Compound & Symmetry & Case & Functional & Cell volume per atom [Å3/atom] & observed \\
\hline
Ge5SiN8 & Pm & -1% uniaxial strain along [010] & PBEsol & 12 & - \\
CuHg$_3$S$_4$ & #25 & -1% equibiaxial strain in (010) & PBEsol & 23 & - \\
Ru$_4$SiGe$_3$ & #146 & - & PBE & 14 & - \\
Rb2AgBiCl6 & Fm-3m & - & PBEsol & 30 & - \\
TlGaSeTe & #69 & - & PBEsol & 28 & - \\
KBiO$_2$ & #166 & - & PBE+D3(BJ) & 18 & KBiO2 (C2/c): volume = 18.92 Å³/atom (diffraction) \\
In$_3$GaN$_4$ & #186 & +2% equibiaxial strain in (10-10) & GFN1-xTB (tight binding) & 16 & - \\
TaNb2P3 & Immm & - & PBE & 16 & - \\
Ge$_3$C & #187 & - & PBEsol & 17 & - \\
antiperovskite Ca$_3$PbO & - & P = 3 GPa & rSCAN & 22 & Ca3PbO (Pm-3m) at ambient pressure: volume = 22.77 Å³/atom (diffraction) \\
KYHf$_2$O$_6$ & #38 & - & PBEsol & 14 & - \\
Ba3TiO5 & I4/mcm & - & rigid-ion Morse (force field) & 18 & - \\
CoAgSn$_8$ & #21 & - & PBEsol & 23 & - \\
marcasite-type OsP$_2$ & #58 & under uniaxial strain of +1.6% in the [010] direction & r2SCAN & 15 & unstrained OsP2 (Pnnm): volume = 14.64 Å³/atom (diffraction) \\
MgZnO$_2$ & #6 & - & PBE+D3 & 12 & - \\
α-Sn & #227 & - & GFN1-xTB (tight binding) & 34 & volume = 34.19 Å³/atom (diffraction) \\
GeSi$_2$N$_4$ & #9 & under uniaxial strain of +0.5% in the [010] direction & SevenNet-0+D3(BJ) (machine-learned potential) & 10 & - \\
ZrAg$_5$Sn$_2$ & #25 & +1% equibiaxial strain in (100) & r2SCAN & 20 & - \\
purple gold (AuAl$_2$) & - & - & CHGNet 0.3.0 (machine-learned potential) & 19 & volume = 18.00 Å³/atom (diffraction) \\
face-centered cubic Au & - & P = 7.5 GPa & RPBE & 18 & Au (Fm-3m) at ambient pressure: volume = 16.88 Å³/atom (293 K, diffraction) \\
HfW3Mo2N6 & P-3m1 & -1% biaxial strain in the (0001) plane & MACE-MPA-0 (machine-learned potential) & 10 & - \\
In$_5$GaSb$_6$ & #12 & - & PBE & 28 & - \\
Y$_2$GeSiO$_7$ & #8 & under uniaxial strain of -0.5% in the [001] direction & SevenNet-l3i5+D3(BJ) (machine-learned potential) & 14 & - \\
Na$_4$SnO$_4$ & #2 & - & PBEsol & 15 & volume = 15.05 Å³/atom (293 K, diffraction) \\